DFT results

We ran r2SCAN+U on Cu3Mo2O9 (space group P-1) and found that its largest local moment is 0.71 Bohr magnetons, its magnetisation μ0M is 0.00 T and its energy of the lowest non-ferromagnetic order relative to the ferromagnetic state is -9 meV per magnetic atom. Experiment gives Cu3Mo2O9 (monoclinic P2_1/m, P21/m) an ordered moment of 0.69 μB (for Cu, 1.6 K, neutron powder diffraction).
We ran HSE06 on MnScN2 (space group I41/amd) and found that its largest local moment is 3.34 Bohr magnetons, its magnetisation μ0M is 0.00 T and its energy of the lowest non-ferromagnetic order relative to the ferromagnetic state is -87 meV per magnetic atom.
We ran r2SCAN on tetragonal Ca3LaNi2Co2N4 (space group P-4, No. 81) and found that its largest local moment is 1.32 Bohr magnetons, its magnetisation μ0M is 0.19 T, its unsigned degree of spin polarisation at EF is 86 % and its energy of the lowest non-ferromagnetic order relative to the ferromagnetic state is 12 meV per magnetic atom.
We ran r2SCAN on monoclinic TlFeO2 (space group P2_1, No. 4) and found that its largest local moment is 3.55 Bohr magnetons, its magnetisation μ0M is 0.00 T and its energy of the lowest non-ferromagnetic order relative to the ferromagnetic state is -328 meV per magnetic atom.
We ran r2SCAN on monoclinic Mn4Si3 (space group P2/m, No. 10) and found that its largest local moment is 3.31 Bohr magnetons, its magnetisation μ0M is 1.38 T, its unsigned degree of spin polarisation at EF is 21 % and its energy of the lowest non-ferromagnetic order relative to the ferromagnetic state is 6 meV per magnetic atom.
We ran r2SCAN on cubic Fe2IrBe (space group F-43m, No. 216) and found that its largest local moment is 2.86 Bohr magnetons, its magnetisation μ0M is 1.48 T, its unsigned degree of spin polarisation at EF is 51 % and its energy of the lowest non-ferromagnetic order relative to the ferromagnetic state is 52.3 meV per magnetic atom.
When cubic V2SiO4 (space group Fd-3m, No. 227) is calculated with r2SCAN, the largest local moment is 2.05 Bohr magnetons, the magnetisation μ0M is 0.00 T and the energy of the lowest non-ferromagnetic order relative to the ferromagnetic state is -448 meV per magnetic atom.
When Ni2IrO5 (space group C2/c) is calculated with r2SCAN+U, the largest local moment is 1.38 Bohr magnetons, the magnetisation μ0M is 0.34 T, the unsigned degree of spin polarisation at EF is 50 % and the energy of the lowest non-ferromagnetic order relative to the ferromagnetic state is 19 meV per magnetic atom.